Calculated properties

## AgSbI4 in C2/c
HSE results
calculated band gap: 2.4 eV

## PdCs2ICl5 in I4mm
HSE results
calculated band gap: 1.3 eV

## CuIr4B2 in Immm
r²SCAN results
calculated band gap: 0.0 eV

## CsCu3Te2 in P-3m1
HSE results
calculated band gap: 2.0 eV

## CdNa2O2 in Pbcn
GW (G0W0@r2SCAN) results
calculated band gap: 2.9 eV

## VKB2O6 in Cm
r²SCAN results
calculated band gap: 2.7 eV

## Na2TiAs2 in Ibam
r2SCAN+rVV10 results
calculated band gap: 0.4 eV

## InTeI in Cmc21
HSE06+D3 results
calculated band gap: 2.2 eV

## Y3Li4Ge4 in Immm
r²SCAN results
calculated band gap: 0.0 eV

## AuRbSe in Cmcm
HSE results
calculated band gap: 2.7 eV

## MoTaKO6 in Pm
r²SCAN results
calculated band gap: 2.2 eV

## ordered LaI1.5Cl1.5 in P-6
HSE06+D3 results
calculated band gap: 3.8 eV

## 3R-InAgO2
HSE results
calculated band gap: 1.6 eV
measured: band gap = 1.9 eV (α, delafossite)

## CuLiO2 in C2/m
an optimally tuned hybrid with spin-orbit coupling results
calculated band gap: 2.2 eV

## Be3Ni4 in P4/mmm
r²SCAN results
calculated band gap: 0.0 eV

## LiAsSe2 in Cc
HSE results
calculated band gap: 1.1 eV
measured: band gap = 1.11 eV (powder)

## CsAl2OF5 in I-4m2
HSE results
calculated band gap: 6.8 eV

## TaHgO3 in C2/m
HSE results
calculated band gap: 3.8 eV

## Mo3Sn7Se6 in P-6m2
r2SCAN+rVV10 results
calculated band gap: 0.0 eV

## K5Rb2BH4 in I-4m2
GGA-PBEsol results
calculated band gap: 0.0 eV

## CaOsH8 in P422
HSE results
calculated band gap: 3.0 eV

## AgRbCs3I3 in R-3m, spin-unpolarized
r2SCAN+rVV10 results
calculated band gap: 2.2 eV

## NaScO2 in Fd-3m
HSE results
calculated band gap: 5.4 eV

## TiHgCs2Cl6 in Fm-3m
r2SCAN+rVV10 results
calculated band gap: 0.6 eV